* PbSiBi2 (P3m1): DFT-PBEsol formation energy 0.3 eV per atom
* CdMgSSe (P3m1), +1% uniaxial strain along [1-100]: CHGNet 0.3.0 (machine-learned potential) energy relative to the unstrained cell 0.126 meV/atom, uniaxial stress, positive in tension 0.167 GPa
* Al$_7$P$_2$As$_5$ (#160): PET-MAD-S 1.6 (machine-learned potential) volume 22 Å³ per atom
* LiCdB$_2$ (#187), P = 6 GPa: DFT-PBE density of states within about 0.2 eV of the Fermi level 0.204 states/eV per atom, mean Fermi velocity 9.184 10⁵ m/s
* Cu$_2$BaO$_2$ (#141): DFT-PBEsol density 6.113 g/cm³, mean distance to the nearest neighbour 1.979 Å, lattice constant a 5.674 Å, lattice constant c 10.01 Å, mean distance from the Ba site to its 4 nearest neighbours 2.724 Å; vs measured: a = 5.722, c = 10.064 Å (diffraction)
* ordered ZnS$_{0.5}$Se$_{0.5}$ (#156), (0001) in-plane biaxial strain of +2%: DFT (LDA) calculated smallest direct gap 1.308 eV
* Na$_3$VAs$_2$Cl$_2$ (#42), P = 2 GPa: DFT-PBE density 3.055 g/cm³, mean distance to the nearest neighbour 2.450 Å, shortest distance from V to its first shell of neighbours 2.264 Å, longest distance from V to its first shell of neighbours 2.280 Å, change in volume -21.81 %
* WSiC$_2$ (#115): MACE-MPA-0 (machine-learned potential) formation energy 0.2 eV per atom
* ordered Zr$_{0.5}$Hf$_{0.5}$GeS$_4$ (#71), in the ZrTiGe$_2$S$_8$ lattice: DFT-PBE density of states within about 0.4 eV of the Fermi level 0.183 states/eV per atom
* GaInBN$_3$ (#156): HSE06@PBE calculated band gap 1.8 eV
* ordered Si$_{0.5}$Sn$_{0.5}$ (#69): DFT-PBE lowest optical phonon at the zone centre (negative if imaginary) 51.24 cm⁻¹
* K$_3$Au$_3$Sb$_2$ (#166): PW91 calculated smallest direct gap 1.161 eV